DFT results

formula & symmetry & theory & result & experiment \\
\hline
layered perovskite Sr$_{2}$Nb$_{2}$O$_{7}$ & #36 & DFT-HSE06 & calculated smallest direct gap 4.41 eV; calculated band-gap energy (incl. SOC) 4.20 eV & band gap 3.87 eV (layered perovskite, powder, UV-vis diffuse reflectance spectroscopy), band gap 3.9 eV (layered perovskite) \\
CdZn$_{4}$Te$_{5}$ & #82 & DFT-HSE06 & calculated smallest direct gap 2.06 eV; calculated band-gap energy (incl. SOC) 1.75 eV & - \\
Sc2GeO5 & C2/c & DFT-HSE06 & calculated smallest direct gap 6.21 eV & - \\
double perovskite Ca$_{3}$TeO$_{6}$ & - & DFT-r2SCAN & calculated smallest direct gap 4.62 eV & - \\
Al4CO4 & Cmc21 & DFT-HSE06 & calculated smallest direct gap 5.31 eV & - \\
ScAsTe & #62 & DFT-HSE06 & calculated smallest direct gap 0.66 eV; calculated band-gap energy (incl. SOC) 0.51 eV & - \\
Cd$_{2}$TeSe & #115 & HSE06+D3 & calculated smallest direct gap 1.42 eV; calculated band-gap energy (incl. SOC) 1.18 eV; crystallographic density D$_{x}$ 5.87 g/cm³; decomposition energy (negative if stable) 15 meV atom⁻¹ & - \\
TaVO$_{5}$ & #62 & DFT-HSE06 & calculated smallest direct gap 3.68 eV; crystallographic density D$_{x}$ 4.53 g/cm³; decomposition energy (negative if stable) -61 meV atom⁻¹ & - \\